r2SCAN gives Mo3SiC (space group Cmcm) a theoretical band gap of 0.00 eV.
HSE06 gives WMoSi3C5 (space group R3m) (biaxially strained by -4.5% in the (0001) plane) a theoretical band gap of 0.00 eV.
r2SCAN predicts that Pt2Si (space group I4/mmm) has a volume per atom of 15.5 Å³/atom. When it is measured, the volume is 15.49 Å³/atom (diffraction).
BLYP predicts that BaRu2BiP (space group I4mm) (remark: doubtful: it includes the strain energy of another functional's geometry) has an enthalpy of formation of -0.48 eV/atom.
PET-OMat-S (machine-learned potential) predicts that MoRu3 (space group Pmm2) (ε_[010] = -1%, uniaxial) has a volume per atom of 14.2 Å³/atom.
LDA (VWN) gives Y2Zn17 (space group R-3m) a N(E) within ~0.4 eV of E_F of 0.241 states/eV per atom.
LDA predicts that MgZrF6 (space group P4/mmm) has an enthalpy of formation of -3.68 eV/atom.
r2SCAN predicts that Ca3FeNb2O9 (space group P-3m1) has a N(E) within ~0.4 eV of E_F of 0.148 states/eV per atom, a spin polarization near the Fermi level of -92.45 % and a largest atomic spin magnetic moment of 3.782 μ_B.
r2SCAN gives Pb2SiGe2 (space group Cm) (ε_[100] = -2%, uniaxial) (remark: doubtful: the average over energy may be far from the value at the Fermi level itself, and can even change the other way) a N(E) within ~0.2 eV of E_F of 0.141 states/eV per atom.
DD-RSH-CAM gives wolframite InTaO4 (biaxially strained by -2% in the (010) plane) a photon energy at which the absorption coefficient reaches 10 μm⁻¹ of 6.872 eV, a reflectance at 589 nm of 10.80 %, a n at 589 nm of 1.979, an extinction coefficient at 589 nm of 0.000, a n at 193 nm of 2.494 and an extinction coefficient at 193 nm of 0.000.
SOGGA gives Fe3Co3Pt2 (space group Pmm2) (remark: doubtful: it includes the strain energy of another functional's geometry) an enthalpy of formation of -0.05 eV/atom.
WC gives Na2Se (space group Cmcm) (constrained to the Ag2Se lattice) a theoretical band gap of 1.67 eV.
HSE06 gives wurtzite InAs (space group P63mc) an enthalpy of formation of -0.37 eV/atom. In the lab, InAs (F-43m) shows a formation enthalpy of -58.6 kJ/mol (298 K).
SOGGA gives IrCo3Ni (space group Imm2) (+2% (010) biaxial strain, out-of-plane dimension fixed) a N(E) within ~0.4 eV of E_F of 1.347 states/eV per atom and a largest atomic spin magnetic moment of 1.693 μ_B.
HSE06 gives Cd3Sn3S4Se2 (space group C2/m) a theoretical band gap of 0.63 eV.
r²SCAN+rVV10 gives rock-salt PbTe (space group Fm-3m) a volume per atom of 34.3 Å³/atom. In the lab, it shows a volume of 33.90 Å³/atom (diffraction).
r2SCAN gives Fe5Ir (space group Cmmm) (at 7.5 GPa) a volume per atom of 11.9 Å³/atom.
PET-OMat-S (machine-learned potential) gives Ni3Al5 (space group C2/m) (biaxially strained by +1.5% in the (001) plane) an elastic strain energy of 2.415 meV atom⁻¹ and an avg. in-plane stress (+ = tension) of 1.907 GPa.
MACE-MPA-0 (machine-learned potential) gives CdZrSi2O7 (space group C2) (ε_[100] = -1.5%, uniaxial) an elastic strain energy of 1.430 meV atom⁻¹ and a uniaxial stress σ (positive in tension) of -2.376 GPa.
HSE06 gives VNiAs (space group Pnma) a theoretical band gap of 0.00 eV.
r2SCAN gives Fe3Si (space group Fm-3m) a net magnetic moment μ of 1.66 μB/atom. Experimentally, Fe3Si (Fm-3m) has a saturation moment per atom of 1.15 μB (D0_3, polycrystal, 300 K, MPMS magnetometry).
LDA gives W2MoVTe8 (space group P3m1) a net magnetic moment μ of 0.06 μB/atom.
r2SCAN predicts that MgRhCuZn (space group Pmmm) has a N(E) within ~0.2 eV of E_F of 0.262 states/eV per atom and a Fermi-surface average of v_F of 6.991 10⁵ m/s.
MACE-MPA-0 (machine-learned potential) predicts that MgCdZn2S4 (space group I-4m2) has a volume per atom of 18.1 Å³/atom.
vdW-DF-C09 predicts that Pb2SnHgTe4 (space group Cmmm) has a N(E) within ~0.2 eV of E_F of 0.231 states/eV per atom.
PBEsol gives In4NPAs2 (space group P3m1) (at 4 gigapascals) a N(E) within ~0.2 eV of E_F of 0.103 states/eV per atom.
MACE-MPA-0 (machine-learned potential) predicts that TiVSi (space group P4/nmm) has a softest optical mode frequency at q = 0 (negative if unstable) of 152.9 cm^-1.
RPA@PBEsol gives IrCo2GeSi2 (space group Amm2) (remark: doubtful: it includes the strain energy of another functional's geometry) an enthalpy of formation of -0.12 eV/atom.
HSE06 gives SrCu2Se4 (space group I41/a) (remark: doubtful: it includes the strain energy of another functional's geometry) an enthalpy of formation of -0.63 eV/atom.
PET-OMat-S (machine-learned potential) predicts that Tl2VSCl5 (space group I4mm) (biaxially strained by +3% in the (001) plane) has a volume per atom of 28.0 Å³/atom.
PET-OMAD-S (machine-learned potential) predicts that TaPb2 (space group Fddd) has a Voigt–Reuss–Hill shear modulus of 46.35 GPa, a Young's modulus (Voigt–Reuss–Hill average) of 119.4 GPa, a Hill-averaged Poisson ratio of 0.288, an isotropic aggregate V_P of 3.333 km s⁻¹, a transverse elastic wave velocity in the polycrystal of 1.820 km s⁻¹ and a θ_D^el of 210.8 K.
LDA gives C3I3Sb3 (space group R-3c) (at 3 gigapascals) a directional harmonic mean hole mass ⟨1/m_h*⟩⁻¹ of 0.653 m_0.